Simulation summary

MoVTaC2 in R3m | PET-OMat-S (machine-learned potential) | K0: 256 GPa
NbZrN in P3m1 | DFT-r2SCAN | K0: 212 GPa
InScN2 in P-4m2 | DFT (LDA) | K0: 150 GPa
B1 strontium sulfide, -1% uniaxial strain along [001] | DFT-PBEsol | K0: 55 GPa [experiment: unstrained SrS (Fm-3m): bulk modulus = 58 GPa (powder)]
B2 PdCu in Pm-3m | DFT (LDA) | K0: 205 GPa
zinc blende boron phosphide in F-43m, at 5 GPa | DFT-PBEsol | K0: 188 GPa [experiment: BP (zinc blende, F-43m) at ambient pressure: bulk modulus = 174 GPa (powder, 300 K, XRD in diamond anvil cell)]
Hf2LuB6 in R-3m | DFT-PBEsol | K0: 240 GPa
HfTiNi2Sn2 in P-4m2 | PET-OMAD-S (machine-learned potential) | K0: 127 GPa
CdTe (cadmium telluride), -2% biaxial strain in the (001) plane | DFT-PBEsol | K0: 44 GPa [experiment: unstrained CdTe (zincblende, F-43m): bulk modulus = 42.5 GPa (ultrasonic)]
Al2GaNAs2 in I-4m2 | DFT-PBEsol | K0: 94 GPa
hexagonal chromium disilicide | DFT-PBEsol | K0: 211 GPa [experiment: bulk modulus = 172 GPa (single crystal)]
AlBN2 in R3m, -0.8% biaxial strain in the (0001) plane | DFT-PBEsol | K0: 266 GPa